Crystal & Symmetry & Case & Theory & Remark & Result & expt. \\
\hline
Au3NbSe3Te & R3m & - & PBEsol & - & hole eff. mass (directional harmonic avg.) 0.360 mₑ; isotropic shear modulus μ (Hill approximation) 18.59 GPa; aggregate Young's modulus Y (VRH) 47.38 GPa; elastic stiffness c11 62.01 GPa; elastic stiffness c12 22.22 GPa & - \\
cubic PdIrSi & F$\bar{4}$3m, no. 216 & - & HSE06 & - & computed band-gap energy 0.00 eV & - \\
tetragonal SnZrTe$_{4}$ & I$\bar{4}$, no. 82 & - & r2SCAN & - & frequency of the lowest Γ-point optical mode (negative values denote imaginary frequencies) 32.00 cm-1 & - \\
orthorhombic CuV & Cmmm, no. 65 & - & PBEsol & without LO-TO splitting & highest optical phonon frequency at Γ 298 cm-1 & - \\
monoclinic In$_{2}$BaTe$_{2}$Se$_{2}$ & C2, no. 5 & - & HSE06 & - & highest Γ-point phonon frequency of the simulation cell 223.2 cm-1; excess enthalpy over a mechanical mixture of I422 BaIn$_{2}$Te$_{4}$ and I422 BaIn$_{2}$Se$_{4}$ 12.65 meV/atom & - \\
tetragonal Ca$_{2}$LiPSe & P4/mmm, no. 123 & -1.5% (001) biaxial strain & r2SCAN & without LO-TO splitting & highest optical phonon frequency at Γ 708 cm-1 & - \\
CsCl-type SrTe & Pm-3m & - & LDA & doubtful: it includes the strain energy of another functional's geometry & heat of formation -1.55 eV/atom & - \\
rhombohedral AuCo$_{3}$FeTi & R3m, no. 160 & - & MACE-MPA-0 (machine-learned potential) & - & heat of formation -0.17 eV/atom & - \\
triclinic CdLiNaSiS$_{2}$Se$_{2}$ & P1, no. 1 & - & PET-MAD-S 1.6 (machine-learned potential) & without LO-TO splitting & highest optical phonon frequency at Γ 509 cm-1 & - \\
cubic Zn$_{3}$MgS$_{4}$ & P$\bar{4}$3m, no. 215 & - & PBEsol & - & V/N 20.0 A^3/atom & - \\
wurtzite AlP & P63mc & - & PET-OMat-S (machine-learned potential) & - & V/N 20.9 A^3/atom & - \\
trigonal Al$_{3}$PSb$_{2}$ & P3m1, no. 156 & - & r2SCAN & - & V/N 26.3 A^3/atom & - \\
Sr3Ga2O6 & I4/mmm & - & r2SCAN & - & CBM effective mass 0.38 mₑ & - \\
CuAu-I-type MnPt & - & +0.75% (110) biaxial strain & LDA (VWN) & - & DOS within ~0.4 eV of E$_{F}$ 0.627 states/eV per atom; largest on-site spin moment 3.571 μB & unstrained MnPt (P4/mmm): ordered moment 4.3 μB (powder, for Mn, 295 K, neutron diffraction) \\
tetragonal Li$_{4}$OCl$_{2}$ & I4/mmm, no. 139 & - & r2SCAN+D3(BJ)-ATM & - & frequency of the lowest Γ-point optical mode (negative values denote imaginary frequencies) 134.8 cm-1; average electronic part of the relative permittivity 2.893; long-wavelength index of refraction (isotropic average) 1.701; Δn (n$_{e}$ − n$_{o}$) -0.004 & - \\
orthorhombic CuNaKAs & Ama2, no. 40 & - & r2SCAN & - & heat of formation -0.43 eV/atom & - \\